Computed values

Li5SbO5 [C2/m], under uniaxial strain of +3% in the [001] direction
functional: PBEsol
average volume per atom: 10 A^3/atom
experiment: unstrained Li5SbO5 (C2/m): volume = 9.64 Å³/atom (diffraction)

TaZrCu [I4mm]
functional: PBE
average volume per atom: 18 A^3/atom

ordered In0.75Ga0.25Te [I422], +2% (001) biaxial strain
functional: MACE-MPA-0 (machine-learned potential)
average volume per atom: 33 A^3/atom

Sn2MnCuDy [P4/nmm]
functional: PBE
average volume per atom: 21 A^3/atom

wurtzite InAs [P63mc]
functional: LAK
average volume per atom: 30 A^3/atom
experiment: InAs (F-43m): volume = 27.79 Å³/atom (diffraction)

AgH2N [I-4]
functional: PBEsol+SOC
average volume per atom: 11 A^3/atom

TiZrSr2O6 [Pmm2]
functional: rigid-ion Morse (force field)
remark: doubtful
average volume per atom: 13 A^3/atom

zircon-type LuVO4 [I41/amd], +1.5% uniaxial strain along [001]
functional: r2SCAN
average volume per atom: 13 A^3/atom
experiment: unstrained LuVO4 (I41/amd): volume = 12.80 Å³/atom (298 K, diffraction)

K2BiNbO6 [Fm-3m]
functional: PBE
average volume per atom: 14 A^3/atom

HgMgSe2 [P3m1]
functional: PBE
average volume per atom: 29 A^3/atom

layered hexagonal AlN, -1.5% (10-10) biaxial strain
functional: rev-vdW-DF2
average volume per atom: 10 A^3/atom
experiment: unstrained AlN (P63mc): volume = 10.43 Å³/atom (diffraction)

NbO [Pm-3m]
functional: PET-OMat-S (machine-learned potential)
average volume per atom: 13 A^3/atom
experiment: volume = 12.44 Å³/atom (diffraction)

211 MAX phase AlTi2C, P = 3 GPa
functional: LDA
average volume per atom: 13 A^3/atom

ordered In0.75Ga0.25Se [I422], +1.2% (110) biaxial strain
functional: PET-MAD-S 1.6 (machine-learned potential)
average volume per atom: 28 A^3/atom

AlB5N6 [P-62m], under uniaxial strain of -1.5% in the [1-100] direction
functional: PET-OMat-S+D3(BJ) (machine-learned potential)
average volume per atom: 9 A^3/atom

MnScBa3O6 [C2/c]
functional: PBE+U
average volume per atom: 16 A^3/atom

Zn2CdMg3O6 [P3m1], under uniaxial strain of -0.5% in the [11-20] direction
functional: SevenNet-l3i5 (machine-learned potential)
average volume per atom: 13 A^3/atom

Pt3Pd5Ge8 [Pm], +0.5% biaxial strain in the (100) plane
functional: PBE
average volume per atom: 17 A^3/atom

RbTe2O6 [Fd-3m]
functional: PBE
average volume per atom: 16 A^3/atom

zinc-blende GaN, -2.4% (110) biaxial strain
functional: PET-OMat-S (machine-learned potential)
average volume per atom: 11 A^3/atom
experiment: unstrained GaN (P63mc): volume = 11.52 Å³/atom (diffraction)

NbGaC2 [P3m1]
functional: revPBE
average volume per atom: 14 A^3/atom

GeO [P4/nmm]
functional: r2SCAN+rVV10
average volume per atom: 14 A^3/atom

Ni3Cu5 [Cm], +2.25% biaxial strain in the (001) plane
functional: MACE-MPA-0 (machine-learned potential)
average volume per atom: 12 A^3/atom

AlGaMgSe4 [I-4], P = 1 GPa
functional: PBEsol
average volume per atom: 24 A^3/atom

H3Cu2O3Br [R-3m]
functional: r2SCAN
average volume per atom: 11 A^3/atom

TlAgSr2O4 [P4/mmm]
functional: AM05
average volume per atom: 19 A^3/atom

cubic CdKF3 [Pm-3m]
functional: SevenNet-l3i5+D3(BJ) (machine-learned potential)
average volume per atom: 17 A^3/atom
experiment: CdKF3 (Pnma): volume = 16.13 Å³/atom (diffraction)

ordered WGe0.25Si1.75 [Pm]
functional: PBE
average volume per atom: 14 A^3/atom

KMnH3 [Pm-3m], spins ferromagnetic
functional: PBEsol
average volume per atom: 11 A^3/atom

cubic ZrSrO3 [Pm-3m], P = 3 GPa
functional: PET-OMAD-S+D3(BJ) (machine-learned potential)
average volume per atom: 14 A^3/atom
experiment: ZrSrO3 (Pnma) at ambient pressure: volume = 13.79 Å³/atom (diffraction)

ordered Si0.5Ge0.5 [Cc], -2% (010) biaxial strain
functional: PBEsol
average volume per atom: 21 A^3/atom

MnCo2 [I4/mcm]
functional: PBEsol
average volume per atom: 11 A^3/atom